rMS-RPBEl run on NbCoAl (P-62m) finished: density of states within about 0.2 eV of the Fermi level = 0.625 states/eV per atom
PBE+U run on PbCr3SnO9 (Cc) finished: net moment = 0.29 μB per atom
mTASK run on Pb5SSe3Te (R3m) finished: calculated band gap = 1.53 eV
SevenNet-0 (machine-learned potential) run on MnFe4Pt3 (Pm), -1% (001) biaxial strain finished: volume = 12.7 Å³ per atom
DFT-HSE06 run on KIrO2 (P-3m1) finished: calculated smallest direct gap = 3.612 eV, shear modulus (Hill average) = 55.64 GPa, Young's modulus (Hill average) = 145.5 GPa, elastic constant C11 = 269.4 GPa, elastic constant C12 = 96.09 GPa, elastic constant C13 = 40.99 GPa
SevenNet-l3i5 (machine-learned potential) run on V (Pm-3n) finished: volume = 13.5 Å³ per atom [expt.: V (Im-3m): volume 13.86 Å³/atom (diffraction)]
DFT-PBEsol run on Cr8InGa (P4/m), +4.5% shear, axes [110] and [001] finished: mean distance to the nearest neighbour = 2.403 Å, shortest distance from In to its first shell of neighbours = 2.634 Å, longest distance from In to its first shell of neighbours = 2.931 Å
PET-OMat-S+D3(BJ) (machine-learned potential) run on GaAlBAs2P (P1), P1 configuration, 50% heteroatomic pairs finished: energy of formation = -0.14 eV per atom
MS0 run on MnGeSe4 (C2/m) finished: net moment = 0.48 μB per atom
DFT-PBEsol run on Ta4RuFe3 (P4/mmm) (remark: without LO-TO splitting) finished: top optical phonon = 220 cm⁻¹
mTASK run on Cu4In2Al2S6TeSe (P1) finished: calculated band gap = 1.64 eV
DFT-r2SCAN run on Ag2Se (Pn-3m) finished: mean electron mass = 0.28 electron masses [expt.: Ag2Se (P212121): electron mass 0.32 m_e]
CAM-B3LYP run on Y2S2Se (R-3m) finished: calculated smallest direct gap = 6.696 eV
DFT-PBEsol run on AuCuO (P21/m), -0.5% (100) biaxial strain finished: calculated smallest direct gap = 0.162 eV
DFT-r2SCAN run on Li7Al (P-1) finished: volume = 18.6 Å³ per atom
DFT-r2SCAN run on Pt5NiZn4 (P4/mmm) finished: lattice constant a = 3.114 Å, lattice constant c = 14.43 Å, density = 15.38 g/cm³, mean distance to the nearest neighbour = 2.624 Å
DFT (LDA) run on Ag3BiSe4 (I-42m) finished: energy of formation = -0.01 eV per atom
DFT-r2SCAN run on CaCd2AsSb (P3m1) finished: volume = 26.7 Å³ per atom
r2SCAN+D3(BJ) run on BSe (P-3m1) finished: onset of strong absorption (10 per μm) = 3.594 eV, reflectance at 589 nm = 22.88 %, refractive index at 589 nm = 2.834, extinction coefficient at 589 nm = 0.000, refractive index at 193 nm = 3.057, extinction coefficient at 193 nm = 2.256
DFT-PBEsol run on La2Ir3RhGe4 (P-4m2), at a pressure of 20 GPa finished: reflectance at 589 nm = 51.98 %, extinction coefficient at 589 nm = 2.998, refractive index at 193 nm = 2.133, extinction coefficient at 193 nm = 1.837
DFT-PBEsol run on CaInSi (P63/mmc), at a pressure of 2 GPa finished: density of states within about 0.2 eV of the Fermi level = 0.379 states/eV per atom
r2SCAN+D3(BJ) run on C34H28N4 (C2/m), at a pressure of 1.5 GPa (remark: doubtful: two programs disagree under rVV10) finished: change in volume = -9.509 %
SevenNet-l3i5 (machine-learned potential) run on ZrNb2Si3Ge3 (C2) (remark: without LO-TO splitting) finished: top optical phonon = 368 cm⁻¹
OFR2 run on epsilon-Cu3Sn (Pmmn) finished: density of states within about 0.2 eV of the Fermi level = 0.272 states/eV per atom